DFT results

## LuNbO4 (P21)
WC results
remark: doubtful
hole mass (harmonic mean over directions): 2.153 m_e

## ordered Hf0.5Ti0.5O2 (Pc), -1% uniaxial strain along [100]
PBE results
remark: doubtful
hole mass (harmonic mean over directions): 2.598 m_e

## Tl2Te5 (I4/m)
SCAN results
hole mass (harmonic mean over directions): 0.272 m_e

## InAlS3 (R3c)
PBEsol results
hole mass (harmonic mean over directions): 0.650 m_e

## PbCdS2 (R-3m)
PBEsol results
hole mass (harmonic mean over directions): 0.484 m_e

## CdZnAsI (P3m1)
PBEsol+D3(BJ) results
hole mass (harmonic mean over directions): 0.141 m_e

## ordered InSe0.5S0.5 (P-6m2)
PBE+D3(BJ) results
remark: doubtful: the differences between the cells may be largely numerical noise or rounding
hole mass (harmonic mean over directions): 0.177 m_e

## Bi2Te3 (R-3m), -0.75% biaxial strain in the (0001) plane
MS2 results
hole mass (harmonic mean over directions): 0.056 m_e
measured: unstrained Bi2Te3 (R-3m): hole mass 0.21 m_e (300 K)

## YSc2In2N5 (R3m), +1.6% biaxial strain in the (0001) plane
LDA results
hole mass (harmonic mean over directions): 0.574 m_e
energy relative to the unstrained cell: 7.898 meV/atom
mean in-plane stress, positive in tension: 6.620 GPa

## CdZnTe2 (P3m1), +1% biaxial strain in the (0001) plane
BLYP results
hole mass (harmonic mean over directions): 0.106 m_e
energy relative to the unstrained cell: 1.164 meV/atom
mean in-plane stress, positive in tension: 0.625 GPa

## GeSi2N4 (Pm), -2% uniaxial strain along [001]
PBE results
hole mass (harmonic mean over directions): 1.134 m_e
energy relative to the unstrained cell: 3.758 meV/atom
uniaxial stress, positive in tension: -5.113 GPa

## Ga2B3P5 (Imm2), -2.4% uniaxial strain along [001]
PBEsol results
remark: doubtful
hole mass (harmonic mean over directions): 0.274 m_e

## Ga2AlP2As (Imm2)
PBEsol+D3(BJ) results
hole mass (harmonic mean over directions): 0.220 m_e

## ordered SnS0.5Se1.5 (P-3m1), +1% biaxial strain in the (0001) plane, other dimensions held
PBE+D3(BJ) results
hole mass (harmonic mean over directions): 0.603 m_e
energy relative to the unstrained cell: 2.010 meV/atom
mean in-plane stress, positive in tension: 1.312 GPa

## KBiZrTiO6 (Cm)
WC results
hole mass (harmonic mean over directions): 0.969 m_e

## Ge3Si3N8 (R-3m)
PBEsol results
hole mass (harmonic mean over directions): 0.643 m_e
shear modulus (Hill average): 209.3 GPa
Young's modulus (Hill average): 499.7 GPa
elastic constant C11: 592.7 GPa
elastic constant C12: 136.0 GPa

## YScAlN3 (P3m1)
WC results
remark: doubtful: the gap is so narrow that the bands may be inverted
hole mass (harmonic mean over directions): 0.424 m_e

## Ti2SnO6 (C222)
PBEsol results
remark: doubtful
hole mass (harmonic mean over directions): 2.692 m_e

## ordered Sn0.5Ge0.25Si0.25O2 (I-4)
PBEsol results
remark: doubtful
hole mass (harmonic mean over directions): 7.569 m_e

## WMo3O12 (Pm), +1.5% biaxial strain in the (001) plane, other dimensions held
LDA results
hole mass (harmonic mean over directions): 1.792 m_e

## 2H-tungsten diselenide (P6_3/mmc), -3% biaxial strain in the (0001) plane
GFN1-xTB (tight binding) results
remark: doubtful
hole mass (harmonic mean over directions): 0.684 m_e
measured: WSe2 (2H (Bernal-stacked) bilayer, P63/mmc): hole mass 0.38 m_e (few layers, 2 layers, scanning SET compressibility)

## TiSiC2 (P3m1), -2.4% biaxial strain in the (0001) plane
RPBE results
hole mass (harmonic mean over directions): 0.633 m_e
energy relative to the unstrained cell: 15.09 meV/atom
mean in-plane stress, positive in tension: -8.228 GPa

## ordered SnS1.5Se0.5 (Imm2), -2.4% uniaxial strain along [100]
LDA results
remark: doubtful
hole mass (harmonic mean over directions): 0.459 m_e

## Mg2SeTe (R3m)
WC results
remark: doubtful
hole mass (harmonic mean over directions): 0.440 m_e